{"formula": "Cu3Au-type CrPt3", "xc": "GGA-PBEsol", "average volume per atom [Å^3/atom]": 14.4, "experiment": "volume = 14.52 Å³/atom (diffraction)"}
{"formula": "orthorhombic La2AgZn4Ge3", "sg": "C222", "case": "In_Ge defect (4-fold site), 1/9 substitution", "xc": "r2SCAN+SOC", "energy of substitution [eV]": -0.02}
{"formula": "orthorhombic La3FeC3", "sg": "Cmcm", "xc": "HSE12s", "computed electronic band gap [eV]": 0.00}
{"formula": "MgCu2-type ScNi2", "case": "Zr_Sc defect, 1/8 substitution", "xc": "GGA-PBEsol", "energy of substitution [eV]": 0.19}
{"formula": "tetragonal SrMgPd2Ga", "sg": "I-4m2", "case": "neutral Pd_Ga defect, 25-atom host supercell, chemical potentials taken from the elemental phases", "xc": "r²SCAN", "formation energy [eV]": 0.30}
{"formula": "K2TcF6", "sg": "P-3", "case": "Na substituting for K, 1 in 6", "xc": "r²SCAN", "remark": "doubtful: the average over energy may be far from the value at the Fermi level itself, and can even change the other way", "average DOS within approximately ±0.4 eV of the Fermi level [states/eV per atom]": 0.920}
{"formula": "trigonal Zr5TiN6", "sg": "P-3m1", "xc": "r2SCAN+D3(BJ)-ATM", "average DOS within approximately ±0.4 eV of the Fermi level [states/eV per atom]": 0.337}
{"formula": "orthorhombic V3CrFe10", "sg": "Amm2", "xc": "MACE-MPA-0 (machine-learned potential)", "bulk modulus K [GPa]": 174}
{"formula": "YPd2Zn4", "sg": "P42/mnm", "xc": "PET-OMat-S (machine-learned potential)", "Voigt–Reuss–Hill shear modulus [GPa]": 22.98, "Hill-averaged Young's modulus [GPa]": 63.74, "C11 [GPa]": 111.7, "C12 [GPa]": 81.26, "C13 [GPa]": 80.20, "C33 [GPa]": 147.0}
{"formula": "tetragonal Ir3Pt", "sg": "P4/mmm", "case": "neutral v_Ir defect (next to 12 Ir), 48-site supercell", "xc": "TM", "average DOS within approximately ±0.4 eV of the Fermi level [states/eV per atom]": 1.103}
{"formula": "monoclinic ordered ZnSiAs1.5Sb0.5", "sg": "C2", "case": "Ge_Sb defect, 1/4 substitution", "xc": "r²SCAN", "energy of substitution [eV]": 0.70}
{"formula": "rhombohedral hafnium ditelluride", "sg": "R-3m", "case": "sheet, 2 ML", "xc": "GAM", "average DOS within approximately ±0.2 eV of the Fermi level [states/eV per atom]": 0.260}
{"formula": "Ca2Sb2O7", "sg": "Imma", "case": "P substituting for O (2-fold site), 1 in 28", "xc": "r²SCAN", "net spin magnetisation per cell [μB]": 1, "maximum local spin moment [μB]": 0.478}
{"formula": "(100) tetragonal Fe2PtNi surface", "sg": "I4/mmm", "case": "5.5 Å thin film", "xc": "r2SCAN+rVV10", "work function Φ [eV]": 4.82}
{"formula": "tetragonal AgCuZnGeTe4", "sg": "I-4", "xc": "TASK", "average DOS within approximately ±0.4 eV of the Fermi level [states/eV per atom]": 0.082}
{"formula": "Ta4HfV3C6", "sg": "P1", "xc": "GGA-PBEsol", "average volume per atom [Å^3/atom]": 11.6}